Computed values

## Al4GeO8 (space group C2/m), (001) surface, 7.6 Å film
HSE06@PBE results
calculated lowest direct bandgap: 3.700 eV

## rhombohedral As1 S1 Sb1 Te2 (space group R3m), sheet, 2 layers
PBE0@PBE results
E_vac − E_VBM: 5.13 eV

## TaMo3S4Se4 (space group P3m1)
DFT (PBE) results
remark: doubtful: the average over energy may be far from the value at the Fermi level itself, and can even change the other way
DOS within ~0.4 eV of EF: 0.206 states/eV per atom

## orthorhombic Mg1 O3 Zn2 (010) (space group Imm2), 19.4 Å film
HSE06@PBE results
electron affinity χ: 4.39 eV

## Cl1 N1 Zr1, I(Cl) defect in a sheet, 1 in 8
HSE06@PBE results
remark: doubtful
E_vac − E_VBM: 7.04 eV

## trigonal As1 In6 P2 Sb3 (10-10) (space group P31m), 6.7 Å film
r²SCAN+D4 results
E_vac − E_VBM: 5.23 eV

## orthorhombic RuB₂
PET-OMat-S (machine-learned potential) results
mean atomic volume: 9.0 A^3/atom
measured: volume 8.97 Å³/atom (diffraction)

## orthorhombic Co1 Ni1 W2 (110) (space group Pmmm), 6.5 Å film
DFT (PBE) results
surface energy γ: 2.64 J/m2